DFT results

mBEEF predicts that Na3NiO2 in P42/mnm (spins ferromagnetic) has a highest spin magnetic moment among all atomic sites of 0.857 Bohr magnetons. GGA-PBEsol gives BaMnSb$_2$O$_8$ in C2/m a highest spin magnetic moment among all atomic sites of 2.665 Bohr magnetons. GGA-PBEsol predicts that SrMnBi2 in I-4m2 (at 1.5 GPa) has a highest spin magnetic moment among all atomic sites of 3.664 Bohr magnetons. As measured, SrMnBi2 (I4/mmm) has an ordered moment of 3.75 μB (for Mn, at 10 K, by neutron diffraction, on a single crystal). r²SCAN predicts that Lu2VNiO6 in R-3 (on the lattice of La2VNiO6) has a highest spin magnetic moment among all atomic sites of 1.650 Bohr magnetons. rMS-RPBEl predicts that Fe in Fm-3m (+1.5% strain along [111], no Poisson relaxation) (remark: doubtful) has a highest spin magnetic moment among all atomic sites of 2.464 Bohr magnetons, a strain energy of 107.0 meV atom⁻¹ and an applied uniaxial stress (σ > 0 for tension) of -29.50 GPa. When unstrained Fe (γ (fcc)) is measured, the ordered moment is 0.7 μB (for Fe, precipitates in fcc copper, 1.5-4.6 K, neutron diffraction). GGA-PBEsol predicts that Cu$_2$MnSiS$_3$Se in Cm (external pressure of 7.5 GPa) has a highest spin magnetic moment among all atomic sites of 4.006 Bohr magnetons. HSE12s predicts that Sr$_2$CaRuO$_6$ in I4/m (biaxially strained by -2.4% in the (001) plane, cell otherwise fixed) has a highest spin magnetic moment among all atomic sites of 1.223 Bohr magnetons, a strain energy of 14.74 meV atom⁻¹ and a ⟨σ$_∥$⟩ (tension positive) of -7.857 GPa. HSE06 predicts that KGdSSe in R3m has a highest spin magnetic moment among all atomic sites of 6.867 Bohr magnetons. AM05 predicts that Co$_2$PdCu$_2$ in C2/m (spin-parallel state) has a highest spin magnetic moment among all atomic sites of 1.625 Bohr magnetons. WC predicts that Sr$_2$CrTaO$_6$ in P4/mbm (FM ordering) has a highest spin magnetic moment among all atomic sites of 2.544 Bohr magnetons. r²SCAN gives LaMn2SiN in Cmcm a highest spin magnetic moment among all atomic sites of 3.469 Bohr magnetons. HSE03 gives WCr$_2$PtN in P4/mmm a highest spin magnetic moment among all atomic sites of 2.810 Bohr magnetons.